DFT results

Tl3ClBr2 (space group P-3m1) by DFT-HSE06 → theoretical band gap 3.06 eV
trigonal NaSrLaBr₆ (space group P3, trigonal) by DFT-HSE06 → elastic constant C33 45.08 GPa, elastic constant C44 18.97 GPa, Poisson's ratio (Hill average) 0.304, longitudinal speed of sound in a polycrystal 3.303 km/s, transverse speed of sound in a polycrystal 1.753 km/s, elastic Debye temperature 188.7 K
WPt2Cu (space group P4/mmm), +1.5% biaxial strain in the (100) plane, other dimensions held by rev-vdW-DF2 → density of states within about 0.2 eV of the Fermi level 0.483 states/eV per atom, mean Fermi velocity 5.316 10⁵ m/s, energy relative to the unstrained cell 10.24 meV/atom, mean in-plane stress, positive in tension 7.455 GPa
cubic NiAuTe (space group F4̄3m, cubic) by DFT-r2SCAN → volume 19.0 Å³ per atom
SrCaSb4 (space group P-1), +1% biaxial strain in the (001) plane, other dimensions held by AM05 → density of states within about 0.4 eV of the Fermi level 0.318 states/eV per atom
orthorhombic Zn₃S₂Te (space group Imm2, orthorhombic) by DFT-r2SCAN → volume 22.3 Å³ per atom
MgSe2 (space group R-3m), +3.6% biaxial strain in the (0001) plane by DFT-PBEsol → theoretical band gap 0.00 eV
tetragonal AgAuIn₄ (space group P4/mmm, tetragonal) by DFT-PBEsol → bulk modulus 62 GPa
TiRh4Al3 (space group I4/mmm) by DFT-PBEsol → volume 13.5 Å³ per atom
tetragonal LuMo₅ (space group P4/mmm, tetragonal), +1% uniaxial strain along [100] by optB88-vdW → volume 17.2 Å³ per atom
cubic Mn₂FeGa, -1% biaxial strain in the (001) plane by revTPSS → net moment 1.71 μB per atom [experiment: unstrained Mn2FeGa (tetragonal Heusler (D0_22-type), I4/mmm): saturation moment per atom 0.1775 μB (5 K, magnetometry)]
trigonal Al₄P₃Sb (space group P3m1, trigonal) by DFT-PBEsol → energy of formation -0.40 eV per atom
cubic WRu₂Cu (space group Fm3̄m, cubic) by MACE-MPA-0 (machine-learned potential) → energy of formation 0.08 eV per atom
tetragonal Al₄N₂PAs (space group I4̄2m, tetragonal) by DFT-PBEsol → density of states within about 0.4 eV of the Fermi level 0.179 states/eV per atom, highest zone-centre vibration of the computed cell 543.5 cm⁻¹
hexagonal Ca₂Cu₂AsSb (space group P6̄m2, hexagonal), -1.2% biaxial strain in the (10-10) plane by DFT-HSE06 → volume 21.5 Å³ per atom
K2Ag2SeTe (space group P-6m2) by N12 → lowest optical phonon at the zone centre (negative if imaginary) 29.29 cm⁻¹